Crystal & Symmetry & Functional & Cell volume per atom [Å3/atom] & measured \\
\hline
LaY$_{10}$Ta$_{4}$TcO$_{28}$ & P2 & DFT (r2SCAN) & 13.3 & - \\
CsAg7Bi8F32 & Cm & r²SCAN0 & 15.7 & - \\
Ba$_{18}$BiV$_{11}$O$_{48}$ & Cm & DFT (r2SCAN) & 16.1 & - \\
SrSc$_{2}$AsS$_{2}$ & P$\bar{3}$m1 & DFT (r2SCAN) & 21.4 & - \\
Ta5Sb4 & I4/m & DFT (r2SCAN) & 21.1 & volume = 20.62 Å³/atom (293 K, diffraction) \\
Zr6HgAl6C9Sb2 & P-3m1 & r²SCAN+rVV10 & 14.6 & - \\
PaPdGa$_{5}$ & P4/mmm & DFT (r2SCAN) & 18.4 & - \\
RbK6Mo3O13 & P-1 & r²SCAN+U & 19.2 & - \\
Co7Zn2 & C2/m & DFT (r2SCAN) & 11.3 & - \\
Cu$_{16}$AuIn$_{8}$Al$_{7}$S$_{32}$ & P$\bar{4}$ & r²SCANh & 19.9 & - \\
TiWO$_{4}$ & P2$_{1}$/c & HSEsol & 10.4 & - \\
L10 Ni$_{2}$FeGa & I4/mmm & DFT (r2SCAN) & 11.7 & - \\